DFT results

chalcopyrite CuGaSe2 [I-42d], +1.6% biaxial strain in the (110) plane by r²SCAN -> volume 22.3 Å³/atom; vs measured: unstrained CuGaSe2 (I-42d): volume = 21.76 Å³/atom (293 K, diffraction)
InMnVCl6 [P312] by mBEEF -> volume 26.7 Å³/atom
Li2InGaSe2Te2 [P1] by PBEsol -> volume 27.3 Å³/atom
HfRu3C [Pm-3m] by r²SCAN -> volume 13.4 Å³/atom
Mg4SSe3 [Pmn21] by PBEsol -> volume 25.2 Å³/atom
PbSi4O9 [P-6c2] by SevenNet-l3i5 (machine-learned potential) -> volume 12.3 Å³/atom
SrCrO2 [P4/mmm] by optPBE-vdW -> volume 13.8 Å³/atom
AgCdGaTe2Se [Cc], +3% biaxial strain in the (100) plane by r²SCAN -> volume 31.2 Å³/atom
Lu2AsO2 [I4/mmm] by PBEsol -> volume 16.6 Å³/atom
C7H9NO2S [P1] by r2SCAN+D3(BJ) -> volume 9.4 Å³/atom; vs measured: volume = 10.14 Å³/atom (295 K, diffraction)
MnCoZn2 [P4/mmm] by HSE06 (remark: doubtful) -> volume 13.9 Å³/atom
YTaGa [P4/nmm] by r2SCAN+rVV10 -> volume 21.5 Å³/atom